We ran PBEsol on the (0001) surface of YLuO3 (R-3) (9.9 Å film) and found that its electron affinity χ is 1.17 eV.
We ran PBEsol on a neutral Ni-on-Co antisite defect (NiCo) in CuCoNiO4 (Imma) (supercell of 28 atoms) and found that its calculated ε(lowest unoccupied) − ε(highest occupied) is 0.000 eV.
We ran SOGGA on a substitutional Au impurity at the Pd site (AuPd) in PdF4 (I41md) (substituted fraction x = 1/8) (remark: doubtful: it includes the strain energy of another functional's geometry) and found that its substitution energy E_sub is 1.86 eV.
We ran HSE06 on B5N4P (I-4m2) and found that its length of lattice vector a is 2.676 angstrom, its unit-cell parameter c is 19.05 angstrom, its crystallographic density Dx is 3.435 g/cm3, its mean nearest-neighbor separation is 1.621 angstrom and its mean P–neighbor distance (4 nearest neighbors) is 1.843 angstrom.
When a substitutional Sb impurity at the Sn site (SbSn) (next to 2 Ge and 2 Sn) in ordered Si0.5Ge0.25Sn0.25 (Pmm2) (substituted fraction x = 1/8) is calculated with r2SCAN, the density of states within about 0.4 eV of the Fermi energy is 0.184 states/eV per atom.
When KLaS2(11-20) (R-3m) (6.4 Å slab) is calculated with HSE12s, the calculated band gap is 2.73 eV. As measured, KLaS2 (R-3m) has a band gap of 3.82 eV (doped, band edge in photoluminescence excitation).
When a (0001)-cut slab of Fe2Co2Ge (thickness t ≈ 12 Å (ordered-cell indices), Ru substitution at the outermost Fe sites) is calculated with HSE06, the density of states within about 0.2 eV of the Fermi energy is 0.343 states/eV per atom, the spin polarisation near the Fermi level is -20.69 % and the max. atomic spin moment ms is 3.042 Bohr magnetons.
We ran HSE06 on CdGa2HfO6(10-10) (P-3m1) (8.9 Å slab) and found that its calculated band gap is 2.88 eV.
When a substitutional Ti impurity at the Hf site (TiHf) in Hf6CN (P-31c) (substituted fraction x = 1/24) is calculated with optB88-vdW, the density of states within about 0.4 eV of the Fermi energy is 0.722 states/eV per atom.
We ran r2SCAN on Sc3Rh2In3(10-10) (P-62m) (19.2 Å slab) (remark: doubtful) and found that its density of states within about 0.2 eV of the Fermi energy is 0.555 states/eV per atom.
When YNiSn(10-10) (P-62m) (6.2 Å slab) is calculated with LDA, the vacuum work function is 3.54 eV.
When Ta substituting for V (site 4 of 4) in HfV8Mo3 (P3m1) (1 in 24) is calculated with HISS, the density of states within about 0.4 eV of the Fermi energy is 0.408 states/eV per atom.
We ran r2SCAN+rVV10 on the (100) surface of La3Ni2N3P2 (I4/mmm) (3.8 Å film) and found that its surface energy γ is 1.42 J m⁻².
When Ru7Ge2Si5 (P4/mmm) is calculated with PBEsol, the density of states within about 0.4 eV of the Fermi energy is 0.179 states/eV per atom, the VRH shear modulus G is 109.3 GPa, the VRH-averaged elastic modulus E is 288.1 GPa, the stiffness matrix element C11 is 512.6 GPa, the stiffness matrix element C12 is 135.5 GPa and the stiffness matrix element C13 is 149.1 GPa.
We ran PET-MAD-S 1.6 (machine-learned potential) on SnPtTa4S12 (P-1) (remark: doubtful: it includes the strain energy of another functional's geometry) and found that its E_form is -0.93 eV per atom.
We ran HSE12 on TiCoAl (Cmcm) and found that its calculated band gap is 0.00 eV.
We ran PBEsol+DMFT on a substitutional Nb impurity at the K site (NbK) in perovskite KTaO3 (substituted fraction x = 1/8) and found that its largest persistent d-electron local moment in the paramagnet is 0.998 Bohr magnetons and its maximum instantaneous local moment of a d shell is 1.578 Bohr magnetons.
We ran r2SCAN+rVV10 on a substitutional Ni impurity at the Zn site (NiZn) (site 4 of 4) in Cd3Zn4O7 (Cm) (substituted fraction x = 1/8) and found that its total spin moment per cell is 2.056 Bohr magnetons and its max. atomic spin moment ms is 1.642 Bohr magnetons.
We ran HSE06 on the neutral Rh vacancy (VRh) (8-fold site) in RuRh2NiAl4 (P4mm) (relative to the pure elements, supercell of 32 atoms) (remark: doubtful: it includes the strain energy of another functional's geometry) and found that its formation energy E_f is 3.08 eV.
When Cu2HfSSe2 (C2/m) is calculated with r2SCAN+D3(BJ), the me* is 1.04 m_e.
When Lu4Sn3GeO14 (R-3m) is calculated with r2SCAN, the optical transition energy (median) is 9.804 eV and the alloy formation enthalpy from the Fd-3m parent compounds Lu2Sn2O7 and Lu2Ge2O7 is 3.004 meV/atom.
We ran PET-OMAD-S (machine-learned potential) on the (010) surface of GaAl4PAs4 (Cm) (4.0 Å film) and found that its surface energy γ is 0.68 J m⁻².
When a neutral Cl-on-Br antisite defect (ClBr) in Cs2RuCl2Br4 (I4/mmm) (supercell of 36 atoms) is calculated with HSE12s, the total spin moment per cell is 8 Bohr magnetons and the max. atomic spin moment ms is 1.782 Bohr magnetons.
We ran PBEsol on YSbS3(010) (P21/m) (10.1 Å slab) and found that its surface energy γ is 0.50 J m⁻².
When Ba5Sr4Ca4 (P-1) is calculated with HISS, the density of states within about 0.4 eV of the Fermi energy is 1.105 states/eV per atom.
When a neutral Sc-on-Pt antisite defect (ScPt) in ScPt2Zn (P63/mmc) (supercell of 32 atoms) is calculated with PBEsol, the density of states within about 0.4 eV of the Fermi energy is 0.460 states/eV per atom.
When ScRhNiZn (F-43m) is calculated with HSE06, the density of states within about 0.4 eV of the Fermi energy is 0.380 states/eV per atom.
We ran HSE12s on a substitutional Ru impurity at the Co site (RuCo) in FeCoNiAl (F-43m) (substituted fraction x = 1/8) (remark: doubtful) and found that its total spin moment per cell is 47 Bohr magnetons.
When Rh2In2Sn (P4/mbm) is calculated with rev-vdW-DF2 (remark: doubtful: it includes the strain energy of another functional's geometry), the E_form is -0.14 eV per atom.
We ran r2SCAN on MgSnF6 (R-3) and found that its E_form is -3.17 eV per atom.
When As substituting for S (site 1 of 2) in Cu2CdSiS3Te (Cm) (1 in 12) is calculated with PBEsol, the substitution energy E_sub is 1.51 eV.
When the neutral Pt vacancy (VPt) (next to 3 Ag and 9 Pt) in Pt4Ag (R-3m) (Ag-rich environment, 35 atoms per supercell) is calculated with PET-OMat-S (machine-learned potential), the formation energy E_f is 1.18 eV.